DFT results

compound & symmetry & functional & remark & heat of formation [eV per atom] & experiment \\
\hline
WReS4 & P-6m2 & PET-OMAD-S (machine-learned potential) & doubtful: it includes the strain energy of another functional's geometry & -0.62 & - \\
ordered Hf$_{0.5}$Ti$_{2.5}$C & Pm & DFT-r2SCAN & doubtful: it includes the strain energy of another functional's geometry & -0.52 & - \\
Se4 Si1 Zn2 & I$\bar{4}$2d & DFT-HSE06 & - & -0.59 & - \\
layered LCO & R$\bar{3}$m & DFT-PBEsol & - & -1.59 & formation enthalpy = -678.1 kJ/mol, or -1.757 eV/atom (powder, 298 K, high-temperature oxide melt drop solution calorimetry) \\
Mn1 Nb1 O6 Sr2 & I4/m & DFT (LDA) & doubtful: it includes the strain energy of another functional's geometry & -3.08 & - \\
Bi3 O14 Sb1 Sr4 & C2/m & DFT-PBEsol & - & -1.91 & - \\
Li3 Se4 Ta1 & I$\bar{4}$2m & DFT-HSE06 & - & -1.13 & - \\
ordered LaAl$_{0.75}$In$_{0.25}$ & C2/m & DFT-PBEsol & - & -0.44 & - \\
ordered Hg$_{0.5}$Cd$_{0.5}$S$_{0.25}$Te$_{0.75}$ & Pmmm & DFT-PBEsol & - & -0.19 & - \\
ordered Mg$_{2}$Cd$_{0.5}$Hg$_{0.5}$BeSe$_{4}$ & Pm & PET-MAD-S 1.6 (machine-learned potential) & - & -1.02 & - \\
Au7 Mn5 & C2/m & DFT-PBEsol & - & 0.03 & - \\
Hg6 S1 Te5 & P3m1 & DFT (LDA) & - & -0.16 & - \\
Al1 Cs1 Hg1 P2 & C2/m & DFT-PBEsol & - & -0.28 & - \\
ordered Li$_{2}$BiAlSe$_{1.5}$S$_{2.5}$ & P1 & DFT-r2SCAN & doubtful: it includes the strain energy of another functional's geometry & -1.05 & - \\
Zr3B2 & P4/mbm & rev-vdW-DF2 & - & -0.49 & - \\
ordered Nb$_{0.5}$Ta$_{0.5}$Ir$_{3}$ & P$\bar{6}$m2 & DFT-r2SCAN & - & -0.71 & - \\